Computed values

Q: What does WC give for GeC (P42/mnm)?
A: The me* is 0.36 m₀.

Task: estimate the DFT (LDA) result for a free-standing 2D crystal of ordered In₀.₇₅Ga₀.₂₅Se (Pm, No. 6) (1 ML).
Answer: me* 0.16 m₀

Task: estimate the r2SCAN-L result for AlVO4 (Cmcm) (remark: doubtful).
Answer: me* 2.51 m₀

Task: estimate the DFT-r2SCAN result for FrAgSnCl₄F₂ (C2, No. 5).
Answer: me* 0.72 m₀

Q: What does DFT-PBEsol give for Sr4Zn3HgO8 (R-3m)?
A: The me* is 0.55 m₀.

Q: What does HISS give for a free-standing 2D crystal of BiSBr (P2₁/m, No. 11) (1 ML)?
A: The me* is 0.29 m₀.

Q: What does DFT-r2SCAN give for Zn₄In₂AsPN₈ (Pm, No. 6)?
A: The me* is 0.21 m₀.

Task: estimate the LAK result for BaN₃Cl (P2₁/m, No. 11).
Answer: me* 0.98 m₀

Q: What does DFT-r2SCAN give for CaMg₂PBi (P3m1, No. 156)?
A: The me* is 0.39 m₀.

Task: estimate the BEEF-vdW result for a free-standing 2D crystal of As₂O₃ (C2, No. 5) (1 ML) (remark: doubtful).
Answer: me* 4.37 m₀

Task: estimate the r2SCAN+D3(BJ) result for ZrBrCl (P2₁/m, No. 11) (remark: doubtful).
Answer: me* 0.65 m₀

Task: estimate the vdW-DF2 result for BaSn₂O₃ (Cmcm, No. 63).
Answer: me* 0.33 m₀

Task: estimate the HSE06+D3 result for a free-standing 2D crystal of ordered HfS₀.₅Se₁.₅ (Pmn2₁, No. 31) (1 ML).
Answer: me* 0.35 m₀

Q: What does HLE16 give for Al₃As₂Sb (P6₃mc, No. 186)?
A: The me* is 0.13 m₀.

Task: estimate the r2SCAN+D4 result for Bi₂O₂Se (C2/c, No. 15).
Answer: me* 0.30 m₀
As measured, Bi2O2Se (I4/mmm) has an electron mass of 0.37 m_e (along c).

Task: estimate the DFT-r2SCAN result for Cs4H2FBr (Pmmm).
Answer: me* 0.69 m₀

Task: estimate the mTASK result for SrPb₂TeSe₂ (Imm2, No. 44).
Answer: me* 0.22 m₀

Q: What does PBEsol+D3(BJ) give for RbO₄Br (Pnma, No. 62)?
A: The me* is 0.77 m₀.

Q: What does DFT-PBEsol give for K₂HfF₆ (P-62m, No. 189)?
A: The me* is 0.61 m₀.

Task: estimate the DFT-r2SCAN result for Be₂HgZnSeTe₃ (Pmm2, No. 25).
Answer: me* 0.20 m₀

Task: estimate the DFT-PBEsol result for Be₄CdTe₅ (I-4m2, No. 119).
Answer: me* 0.37 m₀

Task: estimate the rVV10 result for a sheet of Hf2TiSnS8 (C2/m) (1 layer).
Answer: me* 0.39 m₀

Task: estimate the r2SCAN+D3(BJ) result for Sb4TeSe3Br4 (P3m1) (remark: doubtful: two programs disagree under rVV10).
Answer: me* 0.31 m₀

Q: What does DFT-r2SCAN give for ordered Cd₀.₈Zn₀.₂Te (Cm, No. 8)?
A: The me* is 0.09 m₀.